Calculated properties

We ran DFT-PBEsol on Pb2SnSSe2 (space group Imm2) (remark: without LO-TO splitting) and found that its highest optical phonon frequency at Γ is 175 cm^-1.

We ran DFT-r2SCAN on Zn2Cd3S3Te2 (space group R3m) (remark: without LO-TO splitting) and found that its highest optical phonon frequency at Γ is 315 cm^-1.

When SnGe5C2 (space group Cmm2) is calculated with DFT (LDA) (remark: without LO-TO splitting), the highest optical phonon frequency at Γ is 556 cm^-1.

We ran DFT-HSE06 on the Hf-Ag-Cu compound Hf4AgCu (space group P4/mmm) (remark: without LO-TO splitting) and found that its highest optical phonon frequency at Γ is 162 cm^-1.

We ran DFT-r2SCAN on L12 Fe3Ga (space group Pm-3m) (remark: without LO-TO splitting) and found that its highest optical phonon frequency at Γ is 309 cm^-1.

We ran SevenNet-0 (machine-learned potential) on Mg2Zn3S4Te (space group R3m) (+0.75% biaxial strain in the (0001) plane) (remark: without LO-TO splitting) and found that its highest optical phonon frequency at Γ is 370 cm^-1.

When CaGe (calcium germanide) (space group Cmcm) (on the lattice of CaSn) is calculated with PET-OMAD-S (machine-learned potential) (remark: without LO-TO splitting), the highest optical phonon frequency at Γ is 160 cm^-1.

We ran DFT-r2SCAN on Cs2KAc3Te6 (space group C2/m) (remark: without LO-TO splitting) and found that its highest optical phonon frequency at Γ is 120 cm^-1.

We ran DFT-PBEsol on BaCa3S4 (space group Cmmm) (remark: without LO-TO splitting) and found that its highest optical phonon frequency at Γ is 272 cm^-1.

When AgCuTl2S4 (silver copper thallium sulfide) (space group I-42m) (+3.6% biaxial strain in the (001) plane) is calculated with PET-MAD-S 1.6 (machine-learned potential) (remark: without LO-TO splitting), the highest optical phonon frequency at Γ is 284 cm^-1.

When YSH (space group P6_3/mmc) (on the lattice of CeSH) is calculated with PET-OMat-S (machine-learned potential) (remark: without LO-TO splitting), the highest optical phonon frequency at Γ is 967 cm^-1.

As measured, unstrained Si3N4 (P63/m) has a highest zone-centre phonon of 1047 cm⁻¹ (Raman). We ran GFN1-xTB (tight binding) on β-silicon nitride (+1.12% shear strain between [0001] and [11-20]) (remark: without LO-TO splitting) and found that its highest optical phonon frequency at Γ is 849 cm^-1.